Simulation summary

formula & space group & system & experimental value & method & remark & highest phonon wavenumber at q = 0 (without LO–TO splitting) [cm-1] \\
\hline
YNb2Ru3 intermetallic & P4/mmm & - & - & PET-OMat-S (machine-learned potential) & without LO-TO splitting & 226 \\
Ag3Al intermetallic & P-6m2 & - & - & PET-OMAD-S (machine-learned potential) & without LO-TO splitting & 270 \\
Hg2GeTe4 & I-4 & [001], [100] shear strain component = +2.25% & - & r²SCAN & without LO-TO splitting & 229 \\
MoRhNi intermetallic & P63/mmc & - & - & PET-OMat-S (machine-learned potential) & without LO-TO splitting & 244 \\
calcium zinc aluminum germanide Ca3ZnAl3Ge2 & P-62m & - & - & PBEsol & without LO-TO splitting & 284 \\
ScZnGaIn intermetallic & Pmmm & - & - & PBEsol & without LO-TO splitting & 246 \\
IrRh intermetallic & P-6m2 & - & - & AM05 & without LO-TO splitting & 234 \\
In4P3As & P3m1 & +2.4% strain along [0001], no Poisson relaxation & - & PET-MAD-S 1.6 (machine-learned potential) & without LO-TO splitting & 318 \\
NiIn2 & I4/mcm & - & - & HSE06 & without LO-TO splitting & 200 \\
potassium aluminum thallium telluride K2AlTlTe4 & I-42m & - & - & BEEF-vdW & without LO-TO splitting & 277 \\
Ga2Al3P2Sb3 & R3m & at 1.5 GPa & - & PBEsol & without LO-TO splitting & 380 \\
zinc-blende BeTe & - & - & BeTe (F-43m): highest zone-centre phonon = 461 cm⁻¹ (film, Raman scattering) & r²SCAN & without LO-TO splitting & 455 \\